A sheet of CuCrBr4 in P2/m (thickness 1 layer) was studied in vdW-DF2, where its energy of cleavage equals 0.24 J/m².
Within r2SCAN, a neutral Al-on-Ti antisite (site 3 of 3) in Ti3WAl8 in Amm2 (36-atom cell, from the pure elements) is found to have a defect formation energy of 1.60 eV.
A neutral mercury-on-manganese antisite defect in HgMnO3 in Pm-3m (calculated in a cell of 40 atoms) was studied in r2SCAN (remark: doubtful), where its N(E) within ~0.4 eV of EF equals 0.206 states/eV per atom and its spin polarization near the Fermi level equals 19.08 %.
Within MACE-MPA-0 (machine-learned potential), neutral hydrogen at an interstitial site in hafnium digermanide in Cmcm (30-site supercell, μ_Ge at the Ge-rich limit) is found to have a defect formation energy of 0.67 eV.
Ga4SbAs3 in P-43m was studied in PBE, where its largest normal-mode wavenumber at the simulation cell's Brillouin-zone center equals 238.0 1/cm and its energy of mixing ΔE_mix (reference states: GaSb and GaAs, both in space group F-43m) equals 24.55 meV per atom.
The (110) face of CsCl-type VMn (d_slab = 8.0 Å) was studied in LDA (remark: doubtful), where its computed E_gap equals 0.00 eV.
A tin substitutional on tungsten (next to 3 Ge and 7 Si) in W2Mo2Ge3Si5 in Amm2 (Sn doping level: 16.7%) was studied in PBEsol, where its N(E) within ~0.4 eV of EF equals 0.289 states/eV per atom.
The (110) face of Co3NiB2 in Fmm2 (d_slab = 5.4 Å) was studied in PBE, where its surface energy γ equals 2.45 J/m².
Within PBEsol, KRbY2Cd2As4 in Cm is found to have a density of 5.207 g cm⁻³, a mean nearest-neighbour distance of 2.865 Å, a lattice constant a of 14.97 Å, a b-axis length of 4.127 Å, a c-axis lattice parameter of 8.536 Å and a cell angle beta (conventional cell) of 90.08 degrees.
A nickel substitutional on silver in Li2AgIn in F-43m (1/8 substitution) was studied in PBEsol, where its lattice constant a equals 6.441 Å, its mean distance between the dopant and its 8 nearest neighbours equals 2.677 Å and its per-atom volume change ΔV/V0 equals -2.014 %.
Within AM05, PtNiGeSi in P21/m is found to have a N(E) within ~0.4 eV of EF of 0.370 states/eV per atom.
Within PBEsol, Mg5Ag2Zn5 in Pm is found to have a mean atomic volume of 17.6 A^3/atom.
Within PBE+D3, a neutral hydrogen self-interstitial in sodium hydride in I4/mmm (32-atom supercell at +0.5% equibiaxial strain parallel to (001), H-rich growth conditions) (remark: doubtful: it includes the strain energy of another functional's geometry) is found to have a defect formation energy of 1.88 eV.
Si12CN15 in P-6 was studied in r2SCAN+D3(BJ), where its largest atomic spin magnetic moment equals 0.391 Bohr magnetons.
Within PBEsol, VMoW2O10 in Cm is found to have a N(E) within ~0.4 eV of EF of 0.328 states/eV per atom, a spin polarization near the Fermi level of 20.49 %, a largest atomic spin magnetic moment of 0.606 Bohr magnetons and an energy of mixing ΔE_mix (reference states: MoWO5 and VWO5, both in space group Amm2) of -15.14 meV per atom.
Within PBEsol, a neutral sulfur vacancy (next to 3 W) in NbWS2Se2 in P3m1 (24-atom host supercell, chemical potentials taken from the elemental phases) (remark: doubtful: it includes the strain energy of another functional's geometry) is found to have a defect formation energy of 3.77 eV.
InAlNSb in P3m1 was studied in r2SCAN+D3(BJ) (remark: doubtful), where its ⟨vF⟩ equals 4.363 10⁵ m/s.
The (110) face of aluminium arsenide (d_slab = 4.1 Å) was studied in HSE06, where its computed E_gap equals 2.66 eV. Measurements on bulk AlAs (zinc blende, F-43m) find a band gap of 2.1 eV (photoresponse of surface barrier contact).
Sb substituting for Si (site 1 of 4) in TiPt2PdSi4 in Pm (25% Sb) was studied in LAK, where its N(E) within ~0.4 eV of EF equals 0.511 states/eV per atom.
A neutral N vacancy (next to 2 Ti and 4 Zr) in ZrTiN2 in Pmmn (32-atom cell) was studied in PBE, where its N(E) within ~0.4 eV of EF equals 0.409 states/eV per atom.
Within PBEsol, the (10-11) surface of GeSb2Te4 in R-3m (7.3 Å film) is found to have a work function φ of 4.86 eV.
A (001) film of chromium metal (film thickness ~10 Å) was studied in PBEsol (remark: doubtful), where its work function φ equals 4.16 eV.
Within HSE06, a sheet of 3R-MoSSe in R3m (2 layers) is found to have a computed E_gap of 1.37 eV. In the lab, MoSSe (P3m1) shows an optical gap of 1.68 eV (film, 1 layer, photoluminescence).
Within PBE, a zirconium substitutional on tantalum in TaNbO5 in Pm (1/4 substitution) (remark: doubtful) is found to have a ΔE_sub of 0.69 eV.